ordered Hf0.25Zr0.75S2 (C2/c, No. 15) was studied in MACE-MPA-0+D3(BJ) (machine-learned potential), where its volume equals 20.1 Å³/atom. SmCo2Sn4 (Cmcm, No. 63) was studied in PBE, where its formation energy equals -0.32 eV/atom. Within LAK, hexagonal PrH3O3 is found to have a largest spin moment on one atom of 1.823 μB. Cs2RbTaSe8 (I-42m, No. 121) was studied in PBE, where its electron effective mass equals 0.67 m_e. PdPtS2 (P-3m1, No. 164) was studied in MACE-MPA-0 (machine-learned potential), where its formation energy equals -0.08 eV/atom. Within MACE-MPA-0 (machine-learned potential), Ni2Si (Fm-3m) is found to have a volume of 12.6 Å³/atom. When Ni2Si (P63/mmc) is measured, the volume is 10.51 Å³/atom (diffraction). WMoS2Se2 (Cm, No. 8) was studied in PBE0@PBE, where its calculated smallest direct gap equals 2.615 eV. When WMoS2Se2 (alloy, P63/mmc) is measured, the optical gap is 1.74 eV (nanostructure, UV-Vis absorbance). Within SevenNet-l3i5 (machine-learned potential), Ba3Ti2ZrO9 (Amm2, No. 38) is found to have a formation energy of -3.13 eV/atom. Within MACE-MPA-0 (machine-learned potential), Ce3Ga (Pm-3m) (remark: without LO-TO splitting) is found to have a highest zone-center phonon of 104 cm-1. An atomically thin sheet of Sb2Se3 (both in-plane lattice constants changed by +2%) was studied in SevenNet-0 (machine-learned potential), where its energy relative to the unstrained cell equals 2.509 meV/atom and its mean in-plane stress, positive in tension equals 0.424 N/m. GaAl2 (P-3m1, No. 164) was studied in PET-MAD-S 1.6 (machine-learned potential), where its formation energy equals 0.05 eV/atom. Within PBE, HfZr2Nb2O10 (R-3m, No. 166) (biaxially strained by -1% in the (0001) plane) is found to have a strain normal to the (0001) plane of 1.385 %.